Simulation summary

At the DFT-PBE level, VReTe4 [P-6m2] (at 3 GPa) (remark: doubtful) shows a total DOS at the Fermi energy of 0.668 states/eV per atom.

At the DFT-PBEsol level, WS2 [Fd-3m] shows a Poisson's ratio (Voigt–Reuss–Hill average) of 0.226, a polycrystalline longitudinal elastic wave velocity v_l of 4.531 km/s, a shear sound speed (polycrystalline) of 2.696 km/s and a Θ_D (elastic) of 347.1 K. Measurements on WS2 (2M (monoclinic, 1T' layers), C2/m) find a Debye temperature of 213.4 K (powder, calorimetric, heat capacity).

At the PET-OMat-S+D3(BJ) (machine-learned potential) level, wurtzite GaN [P63mc] (+1.5% biaxial strain in the (0001) plane, other dimensions held) shows a strain energy per atom of 7.178 meV per atom and an average in-plane stress (σ_xx + σ_yy)/2 (tensile > 0) of 6.479 GPa.

According to PET-OMAD-S (machine-learned potential), Hg8S7Se [P3m1] has a cell volume per atom of 25.7 Å^3/atom.

At the DFT-PBEsol level, GaIn3O6 [R3] shows a density ρ of 7.092 g/cm3, an average nearest-neighbor distance ⟨d_NN⟩ of 2.050 Å, an a-axis lattice constant of 5.393 Å, a lattice parameter c of 14.23 Å and an average Ga-site bond length (6 nearest neighbors) of 2.027 Å.

At the DFT-PBE level, HgGa2S4 [P-42m] shows a cell volume per atom of 23.6 Å^3/atom. Measurements on HgGa2S4 (I-4) find a volume of 22.21 Å³/atom (diffraction).

According to DFT-PBE, Pt2VSi2Ge [Fmmm] has a cell volume per atom of 17.2 Å^3/atom.

At the RPBE level, NbZrSrBaO6 [F-43m] shows a density of states within about 0.2 eV of the Fermi energy of 0.206 states/eV per atom.

At the LDA (VWN) level, a two-dimensional structure of TiMo2S3Se3 shows a calculated VBM–CBM gap of 0.00 eV.

According to PET-MAD-S 1.6 (machine-learned potential), diamond-cubic germanium [Fd-3m] has a polycrystalline shear modulus in the Voigt-Reuss-Hill approximation of 35.91 GPa, a Hill-averaged Young's modulus of 89.78 GPa, a C11 of 95.20 GPa, a C12 of 42.16 GPa, a C44 of 43.99 GPa and a Poisson's ratio (Voigt–Reuss–Hill average) of 0.250. Experiment gives it a shear modulus of 54.5 GPa (isotropic aggregate from single-crystal data), a Young's modulus of 133 GPa (polycrystal, 298 K), a C11 of 126 GPa (diamond structure, 298 K), a C12 of 47.9 GPa (single crystal, 293 K, ultrasonic), a C44 of 67.1 GPa (single crystal, 298 K) and a Poisson's ratio of 0.207 (isotropic average of measured elastic constants).

At the DFT-PBEsol level, ordered Ba0.5Ca0.5HfO3 [P4/mmm] (remark: doubtful) shows a directionally averaged hole effective mass (harmonic mean) of 1.206 m₀.

According to LDA (VWN), PtSiCSn [R3m] (at 16 GPa) has a calculated VBM–CBM gap of 0.00 eV.

According to DFT-PBE, Sc6InAlN8 [Pmmm] has a directionally averaged hole effective mass (harmonic mean) of 0.369 m₀.

At the DFT-PBE level, AgO (silver(II) oxide) [P2_1/c] ((001) plane strained biaxially by +1.6%, remaining dimensions unchanged) shows an average nearest-neighbor distance ⟨d_NN⟩ of 2.073 Å, a smallest first-neighbour distance of silver of 2.053 Å and a longest Ag bond length in the first coordination shell of 2.132 Å.

At the DFT-r2SCAN level, EuSnN2 [P3m1] (+1.6% biaxial strain in the (0001) plane, other dimensions held) shows a total magnetic moment per atom of 1.65 μB per atom.

At the DFT-PBEsol level, ordered ZnSi0.5Ge0.5N2 [Pc] (under biaxial strain of -1% in the (001) plane) shows an electron effective mass of 0.26 m₀.

At the PET-OMat-S (machine-learned potential) level, CuZn3O4 (copper zinc oxide) [C2/m] (under biaxial strain of -1.5% in the (001) plane) shows a strain energy per atom of 4.290 meV per atom and an average in-plane stress (σ_xx + σ_yy)/2 (tensile > 0) of -4.540 GPa.

According to GW (G0W0@PBE), fluorite-type strontium chloride (+1.5% shear deformation between [110] and [001]) has a calculated lowest direct bandgap of 7.882 eV. In experiments on unstrained SrCl2 (Fm-3m), the band gap is 7.5 eV (Cl K and L2).

According to DFT-PBEsol, ordered Sc0.5In0.5N [R-3m] ((10-10) plane strained biaxially by +3%, remaining dimensions unchanged) has an average nearest-neighbor distance ⟨d_NN⟩ of 2.286 Å, a smallest first-neighbour distance of nitrogen of 2.266 Å and a longest N bond length in the first coordination shell of 2.381 Å.

According to PBE+D3, B2NP [Cmm2] (at 4 GPa) (remark: doubtful: the gap is so narrow that the bands may be crossed or inverted) has a calculated lowest direct bandgap of 0.719 eV.

At the DFT-r2SCAN level, Cd2Rb4CS2 [P4/mmm] shows a cell volume per atom of 30.0 Å^3/atom.

At the DFT-r2SCAN level, intermetallic Tc2Al [I4/mmm] (-1.5% uniaxial deformation along [001]) shows a lowest optical phonon frequency at Γ (imaginary shown as negative) of 272.7 cm^-1.

According to DFT-PBE, chalcopyrite lithium thioindate has a C13 of 32.26 GPa, a C33 of 55.45 GPa, a C44 of 25.71 GPa, a Poisson's ratio (Voigt–Reuss–Hill average) of 0.302, a polycrystalline longitudinal elastic wave velocity v_l of 4.244 km/s and a shear sound speed (polycrystalline) of 2.260 km/s.

According to CHGNet 0.3.0 (machine-learned potential), cubic barium stannate (+1% uniaxial deformation along [111]) has a lowest optical phonon frequency at Γ (imaginary shown as negative) of 62.33 cm^-1.

At the DFT-PBE level, cubic CrPbO3 (at the lattice parameters of PbTiO3) shows a bulk elastic modulus of 128 GPa. Experiment gives CrPbO3 (cubic perovskite, low-pressure phase, Pm-3m) a bulk modulus of 59 GPa (298 K, equation-of-state fit with pressure derivative fixed at 4, high-pressure XRD).

According to SevenNet-l3i5 (machine-learned potential), HfZr2CN2 [P3m1] has a bulk elastic modulus of 243 GPa.

At the MACE-MPA-0 (machine-learned potential) level, NbCu3Se2S2 [Cmm2] (under biaxial strain of -1% in the (001) plane) shows a cell volume per atom of 22.1 Å^3/atom.

According to DFT-PBE, GeBi2Te4 [I-4m2] has a cell volume per atom of 34.0 Å^3/atom. Experiment gives GeBi2Te4 (R-3m) a volume of 29.61 Å³/atom (diffraction).

At the DFT-PBEsol level, ordered AlP0.25As0.5Sb0.25 [Pm] (+0.8% uniaxial deformation along [001]) shows a longest As bond length in the first coordination shell of 2.499 Å and an average transverse strain of -0.217 %.

At the DFT-PBE level, ordered Mg0.5Cd0.5SnO3 [R3] shows an electron effective mass of 0.22 m₀.

According to DFT-PBEsol, ordered Sn0.4Si0.6 [Cm] ((001) plane strained biaxially by +2%, remaining dimensions unchanged) (remark: without LO-TO splitting) has a top zone-centre optical mode of 444 cm^-1.

According to HSE06@PBE, Cs2PbF6 (cesium lead fluoride) [Fm-3m] has a calculated VBM–CBM gap of 5.80 eV.